First-principles data

Task: estimate the TPSS result for KS [P6̄2m].
Answer: electron band mass 0.52 m_e

Q: What does LDA give for a substitutional Mo impurity at the Ru site (next to 4 Al and 4 Ti) in Ti₂Ru₃IrAl₂ [P4/mmm] (1 in 12)?
A: The DOS within ~0.4 eV of E_F is 0.489 states/eV per atom.

Task: estimate the PBEsol result for NbCoGe [Pnma].
Answer: DOS within ~0.4 eV of E_F 0.611 states/eV per atom

Q: What does PET-OMAD-S (machine-learned potential) give for Ti₄Cu₃ [P6/mmm]?
A: The volume per atom is 14.0 Å³ per atom.

Task: estimate the HSE06 result for ordered Hg₀.₂₅Zn₀.₇₅S (112̄0) [P3m1] (3.9 Å film).
Answer: calculated minimum vertical band gap 3.394 eV

Task: estimate the PET-OMat-S (machine-learned potential) result for a neutral Zn monovacancy (8-fold site) in Sr₂Zn₆Sn₃ [P31m] (33-atom cell, from the pure elements).
Answer: formation energy 0.67 eV

Task: estimate the HSE06 result for In₂Sn₂O₇ [C2/m].
Answer: mean interatomic distance between tin and its 4 nearest neighbouring atoms 1.960 Å

Task: estimate the r2SCAN result for ZnAlGaSe₄ [Imma].
Answer: volume per atom 21.5 Å³ per atom

Q: What does PBEsol give for a substitutional Ga impurity at the Pb site (site 3 of 4) in Pb₄SnS₅ [R3̄m] (25% Ga)?
A: The a is 4.038 Å, the cell parameter along the c axis is 50.04 Å, the ⟨d⟩ from the doped site to its 6 NNs is 2.736 Å and the volume change per atom is -6.827 %.

Task: estimate the MACE-MPA-0 (machine-learned potential) result for Zr₆N₅O (010) [C2/m] (14.5 Å film).
Answer: E_surf 2.50 J m-2

Task: estimate the PBEsol result for a substitutional Mg impurity at the Nb site in C15 NbCo₂ [Fd3̄m] (1 in 8) (remark: doubtful: the cells may be in different spin or electronic states, so their differences needn't come from the stated change).
Answer: substitution energy 0.62 eV

Q: What does r2SCAN give for In substituting for Sn in Mg6Ag5Sn [Immm] (1 in 4) (remark: doubtful)?
A: The DOS within ~0.4 eV of E_F is 0.252 states/eV per atom.

Q: What does LDA give for Y2IrNiB2N2 [P-4m2]?
A: The DOS within ~0.4 eV of E_F is 0.285 states/eV per atom.

Q: What does PBEsol give for a (100)-oriented film of Mg₄Pt₂Ga₃ (about 14 Å thick (on the ordered crystal's own axes), with Al for the outermost Mg)?
A: The vacuum work function is 4.16 eV.

Task: estimate the PBEsol result for MgScAu₂ (110) [Fm3̄m] (7.0 Å film).
Answer: E_surf 1.18 J m-2

Task: estimate the HSE06 result for a substitutional Ge impurity at the P site (site 1 of 2) in SnPSe₃ [Pc] (1 in 8) (remark: doubtful: this method may have relaxed the cell to another structure than the given one).
Answer: calculated maximum bandgap in the neighbourhood of the Fermi energy 2.152 eV and calculated HOMO-LUMO gap 0.000 eV
Measurements on undoped SnPSe3 (Pc) find a band gap of 2.0 eV (77 K).

Q: What does r2SCAN+rVV10 give for Ni2Cu7 [P-31m]?
A: The DOS within ~0.2 eV of E_F is 0.501 states/eV per atom.

Q: What does optB88-vdW give for MoRu₅Co [P3m1]?
A: The DOS within ~0.4 eV of E_F is 0.995 states/eV per atom, the spin polarization ratio near the Fermi energy is -1.67 % and the maximum site-projected spin moment is 1.104 μB.

Q: What does HSE06 give for InGa₂Al₃P₆ (100) [C2] (17.6 Å film)?
A: The calculated band gap E_g is 1.85 eV.

Task: estimate the r2SCAN result for a neutral Se-on-S antisite (site 2 of 5) in HgZn6S5Se2 [R3m] (42-atom cell).
Answer: average outward relaxation of the first-neighbor shell around the defect 0.085 Å and largest displacement of a host atom 0.086 Å

Task: estimate the HSE06 result for MgCu₂SnTe₄ [I4̄2m] (remark: doubtful).
Answer: calculated maximum bandgap in the neighbourhood of the Fermi energy 0.901 eV

Q: What does PBEsol give for Pt₂CuZn (100) [I4/mmm] (4.0 Å film)?
A: The DOS within ~0.2 eV of E_F is 0.644 states/eV per atom.

Q: What does r2SCAN give for a substitutional Te impurity at the As site (site 3 of 5) in In₃Al₃PAs₅ [Pm] (1 in 10)?
A: The calculated maximum bandgap in the neighbourhood of the Fermi energy is 1.030 eV and the calculated HOMO-LUMO gap is 0.000 eV.

Q: What does AM05 give for Ru₂Ni₃Cu₂ [R3̄m]?
A: The DOS within ~0.4 eV of E_F is 1.220 states/eV per atom, the spin polarization ratio near the Fermi energy is -35.95 % and the maximum site-projected spin moment is 0.642 μB.

Task: estimate the AM05 result for Pt substituting for Ni in Ru3IrNiAl5 [P4mm] (1 in 4) (remark: doubtful: it includes the strain energy of another functional's geometry).
Answer: substitution energy -0.80 eV

Q: What does HSE06 give for CaNb₂O₆ [C2/m]?
A: The volume per atom is 13.8 Å³ per atom.
In experiments on CaNb2O6 (Pbcn), the volume is 12.41 Å³/atom (diffraction).

Task: estimate the PBEsol result for HfPd₄Al₃ [R3̄m].
Answer: bulk modulus K 169 GPa

Task: estimate the r2SCAN+D4 result for Sb₂OS₂ [P4/nmm].
Answer: median photon energy of the optical transitions 1.722 eV

Task: estimate the HISS result for a (100) film of Ca3Mg2Zn2 (about 11 Å thick (on the ordered crystal's own axes), with In for the outermost Mg).
Answer: DOS within ~0.2 eV of E_F 0.654 states/eV per atom

Q: What does PET-OMat-S (machine-learned potential) give for BaPdCuSi [R3m]?
A: The E_form is -0.46 eV atom⁻¹.

Task: estimate the r2SCAN result for a neutral P monovacancy (site 3 of 4) in In₅NP₄ [Cm] (30-atom cell, from the pure elements).
Answer: formation energy 2.45 eV

Task: estimate the mBEEF result for Ta₂S [P4/nmm].
Answer: DOS within ~0.4 eV of E_F 0.474 states/eV per atom